- cubic perovskite CsCdF3, -1% (001) biaxial strain: r²SCAN effective mass of electrons 0.42 m0
- beta-NaN3, [0001] axis strained uniaxially by +2%: LDA effective mass of electrons 1.36 m0
- ordered Mg0.5Hg0.5S (P-4m2, no. 115), +2% biaxial strain in (001), no Poisson relaxation: PBE+D3 effective mass of electrons 0.15 m0
- ZB InP, under an applied pressure of 1.5 GPa: PBEsol effective mass of electrons 0.05 m0; vs observed: InP (F-43m) at ambient pressure: electron mass 0.079 m_e
- ordered AlP0.5Sb0.5 (P3m1, no. 156), -1.5% (0001) biaxial strain: PBEsol effective mass of electrons 0.17 m0
- hexagonal Li3P (P6_3/mmc, no. 194): r²SCAN effective mass of electrons 0.31 m0
- SnSi3 (P-4m2), +1.5% biaxial strain in the (001) plane, other dimensions held: PBEsol (remark: doubtful: the gap is so narrow that the bands may be inverted) effective mass of electrons 0.25 m0
- rutile MgF2 (P4_2/mnm, no. 136), [001] axis strained uniaxially by +1%: PBE effective mass of electrons 0.53 m0